Computed values

LaCsS₂ in R3̄m (+1% biaxial strain in the (0001) plane) was studied in HSE06@PBE, where its computed minimum vertical band gap equals 3.527 eV. ZrHfO4 in I-4m2 was studied in HSE06@PBE, where its computed minimum vertical band gap equals 6.303 eV. Within DFT-PBEsol, paraelectric NbLiO₃ (at 16 GPa) is found to have a computed minimum vertical band gap of 2.797 eV. As measured, NbLiO3 (R3c) at ambient pressure has a smallest direct gap of 4.12 eV (optical absorption). Within HSE06@PBE, MgKSb in P4/nmm (-3% biaxial strain in the (110) plane) is found to have a computed minimum vertical band gap of 1.901 eV.